Simulation summary

crystal	symmetry	case	method	remark	work function [eV]	experiment
LaRuCoB2 (100)	I-4m2	11.3 Å thick	GGA-PBEsol	-	4.17	-
NbWGe4 (110)	C2/m	6.2 Å thick	GGA-PBEsol	-	4.79	-
TaMoS3Te	P2/m	sheet, 2 layers	HSE	-	6.00	-
TaGe (001)	P213	12.7 Å thick	r²SCAN+SOC	-	4.23	-
ZrTiMo2C4 (010)	C2/m	7.7 Å thick	HSE	-	3.59	-
BaPt2Ga2 (100)	P4/nmm	4.4 Å thick	HISS	doubtful	3.17	-
Mn5Co (10-10)	P-62m	14.7 Å thick	GGA-PBEsol	-	4.37	-
Sr2Au2Al (100)	Fdd2	5.4 Å thick	GGA-PBEsol	-	2.93	-
CaZrIr2 (110)	P4/mmm	9.1 Å thick	r²SCAN+SOC	-	3.75	-
LaIrRhAs2 (100)	P4/nmm	8.6 Å thick	r²SCAN	-	3.99	-
TaH2	Fm-3m	(111) surface, 10.4 Å film	r²SCAN+SOC	-	4.08	-
Pt3Cu (11-20)	R-3m	8.2 Å thick	r²SCAN	-	5.16	-
IrSi (010)	P21/c	20.5 Å thick	rev-vdW-DF2	-	4.93	IrSi (Pnma): work function 5.08 eV (photoemission in UHV)
PtAu3	P-6m2	(11-20) surface, 5.6 Å film	LDA	-	5.37	-
Zr4N5	-	slab cut parallel to the (100) plane, ~11 Å thick, outermost N replaced by O	LDA	-	1.61	-
YPd5Al2 (100)	I4/mmm	8.2 Å thick	r²SCAN	-	4.24	-
YPdNiIn	-	(110) film, about 9 Å thick	TASK	-	2.91	-
NiAu2Sn4 (001)	C2/m	11.5 Å thick	GGA-PBEsol	-	4.45	-
SrZn2Sn2	P21/m	(100) surface, 18.7 Å film	HSE	-	3.59	-
Rh2AsBi (100)	P21/c	7.6 Å thick	r²SCAN+SOC	-	4.35	-
Sc2PdSi2 (100)	P4/mbm	6.3 Å thick	r²SCAN	-	3.73	-
MgAl2B6	P6/mmm	(10-10) surface, 4.5 Å film	HSE	doubtful	5.21	-
Au2In (100)	Cmc21	6.6 Å thick	GGA-PBEsol	doubtful: the cells may differ in a second way, such as a distortion that only some of them made, so their differences needn't come from the stated change	4.59	-
Rh3Sn4	-	slab cut parallel to the (100) plane, ~12 Å thick, outermost Rh replaced by Cu	GGA-PBEsol	-	4.36	-